{"formula": "ZrTaSe₂Te₂", "sg": "No. 10", "xc": "SevenNet-l3i5 (machine-learned potential)", "remark": "doubtful: it relaxed to a cell whose proportions differ from the given one's by over 8%", "lowest ω_opt(Γ) (< 0 if imaginary) [cm⁻¹]": 30.72}
{"formula": "zinc-blende indium nitride", "case": "+3% biaxial strain parallel to (111), zero out-of-plane strain", "xc": "r2SCAN", "calculated energy gap [eV]": 0.00, "lab value": "unstrained InN (zincblende, F-43m): band gap 0.61 eV (direct)"}
{"formula": "Eu2Ni12Ga5", "sg": "R-3m", "xc": "PBE+U", "calculated E_CBM − E_VBM over the mesh k-points only (may exceed the true E_g, taken as 0 if below 0.1 eV) [eV]": 0.00}
{"formula": "HfCrN₂", "sg": "No. 187", "case": "keeping the HfTiN₂ lattice", "xc": "PBEsol", "mean density of states in a window of roughly ±0.2 eV centred on E_F [states/eV per atom]": 0.513, "spin polarization P close to the Fermi level [%]": 32.73, "largest local magnetic moment (spin contribution) [μ_B]": 1.663}
{"formula": "Sc₂In₃Al₃N₈", "sg": "No. 35", "case": "+2.25% [100]/[001] shear strain", "xc": "PBE", "mean distance to the closest neighbouring atom [Å]": 2.015, "distance from indium to the closest atom in its first coordination shell [Å]": 2.160, "maximum distance from In to its first-shell neighbors [Å]": 2.192}
{"formula": "Cd₄SSeTe₂", "sg": "No. 6", "xc": "r2SCAN", "remark": "doubtful: it includes the strain energy of another functional's geometry", "formation energy per atom [eV per atom]": -0.63}
{"formula": "InBN2", "sg": "R3m", "xc": "rSCAN", "calculated E_g^dir [eV]": 1.048}
{"formula": "W₂MoReSe₈", "sg": "No. 6", "case": "-1.2% axial strain in the [100] direction", "xc": "PBE+D3(BJ)", "mean density of states in a window of roughly ±0.4 eV centred on E_F [states/eV per atom]": 0.296, "E_strain [meV atom⁻¹]": 1.742, "stress along the uniaxial loading direction (positive for tension) [GPa]": -2.213}
{"formula": "tantalum pentoxide (Ta₂O₅)", "sg": "No. 8", "case": "+1.6% axial strain in the [001] direction", "xc": "PBE", "conduction-band effective mass [mₑ]": 2.29}
{"formula": "NaCl-type lithium hydride", "case": "-2% isotropic strain within the (001) plane", "xc": "PBEsol", "remark": "without LO-TO splitting", "highest-frequency Γ mode without LO–TO splitting [cm⁻¹]": 700, "lab value": "unstrained LiH (Fm-3m): highest zone-centre phonon 592.4 cm⁻¹"}
{"formula": "iodine trifluoride (IF₃)", "sg": "No. 36", "case": "+1.5% [001]/[010] shear strain", "xc": "rev-vdW-DF2", "mean distance to the closest neighbouring atom [Å]": 2.017, "distance from fluorine to the closest atom in its first coordination shell [Å]": 1.943, "maximum distance from F to its first-shell neighbors [Å]": 2.262}
{"formula": "zirconium diselenide (ZrSe₂)", "sg": "No. 225", "xc": "r²SCAN+D3(BJ)", "mean carrier speed at the Fermi energy [10⁵ m/s]": 3.321, "total energy with respect to the P42/nmc structure [meV atom⁻¹]": 67.65}
{"formula": "RbYF₄", "sg": "No. 166", "xc": "PET-MAD-S 1.6+D3(BJ) (machine-learned potential)", "remark": "without LO-TO splitting", "highest-frequency Γ mode without LO–TO splitting [cm⁻¹]": 462}
{"formula": "Y3AlO6", "sg": "Cm", "case": "+2.4% biaxial strain in the (001) plane, other dimensions held", "xc": "PBEsol", "calculated E_g^dir [eV]": 3.677}
{"formula": "Sb₄S₃SeTe₂", "case": "two-dimensional (2D) nanosheet, +1% uniaxial strain along the shortest lattice vector", "xc": "HSE06", "calculated energy gap [eV]": 1.04}
{"formula": "Fe₆PtCo", "sg": "No. 123", "case": "-3% isotropic strain within the (110) plane", "xc": "PBEsol", "volume per atom [A^3/atom]": 11.6}
{"formula": "CuIn", "sg": "No. 221", "xc": "LDA", "mean density of states in a window of roughly ±0.2 eV centred on E_F [states/eV per atom]": 0.386, "mean carrier speed at the Fermi energy [10⁵ m/s]": 11.30}
{"formula": "WVC₂", "sg": "No. 25", "xc": "PET-MAD-S 1.6 (machine-learned potential)", "volume per atom [A^3/atom]": 9.9}
{"formula": "SiSn", "sg": "No. 160", "case": "+5.4% [1-100]/[11-20] shear strain", "xc": "PET-OMat-S (machine-learned potential)", "E_strain [meV atom⁻¹]": 7.977, "shearing stress (τ) [GPa]": 1.706}
{"formula": "β-palladium hydride", "case": "+0.8% isotropic strain within the (001) plane", "xc": "MACE-MPA-0 (machine-learned potential)", "volume per atom [A^3/atom]": 9.0, "lab value": "unstrained PdH (Fm-3m): volume 8.12 Å³/atom (diffraction)"}
{"formula": "Cu3Au-type NiPt₃", "xc": "PBE", "volume per atom [A^3/atom]": 14.6}
{"formula": "MgZnO₂", "sg": "No. 160", "xc": "AM05", "volume per atom [A^3/atom]": 12.0}
{"formula": "Sc₈AlInN₁₀", "sg": "No. 10", "case": "+3% isotropic strain within the (001) plane", "xc": "HSE06", "remark": "doubtful: the step to a band edge, which was taken from another method's bands, may not hold here", "calculated E_g^dir [eV]": 1.317}
{"formula": "MnAl", "sg": "P4/mmm", "xc": "PET-OMat-S (machine-learned potential)", "volume per atom [A^3/atom]": 13.3}
{"formula": "1T-tantalum disulfide", "sg": "No. 164", "xc": "PBE+D3(BJ)", "ρ_calc [g/cm³]": 7.342, "mean distance to the closest neighbouring atom [Å]": 2.466, "a-axis length [Å]": 3.327, "c [Å]": 5.782, "minimum distance from Ta to any other atom [Å]": 2.466, "lab value": "density 7.16 g/cm³ (1s, x-ray), a = 3.346, c = 5.86 Å (α, CdI2 type (C6), X-ray diffraction)"}
{"formula": "SrSiS₃", "sg": "No. 160", "xc": "rev-vdW-DF2", "volume per atom [A^3/atom]": 20.8}
{"formula": "GaAlPSb", "sg": "R3m", "xc": "PBE", "calculated energy gap [eV]": 0.37}
{"formula": "t-selenium", "xc": "HSE06", "calculated energy gap [eV]": 1.10, "lab value": "band gap 1.79 eV (hexagonal (grey, metallic), 300 K)"}
{"formula": "TiZrC₂", "sg": "No. 123", "xc": "PBEsol", "volume per atom [A^3/atom]": 11.4}
{"formula": "VTiTaC₃", "sg": "No. 107", "case": "-0.8% isotropic strain within the (001) plane", "xc": "PBEsol", "lattice strain Δd/d_0 of the (001) planes [%]": 0.311}
{"formula": "W₄Se₇Te", "sg": "No. 8", "xc": "HSE06@PBE", "calculated energy gap [eV]": 1.22}
{"formula": "TaVO₅", "sg": "No. 31", "xc": "PBEsol+U", "volume per atom [A^3/atom]": 12.9, "lab value": "TaVO5 (Pnma): volume 16.19 Å³/atom (diffraction)"}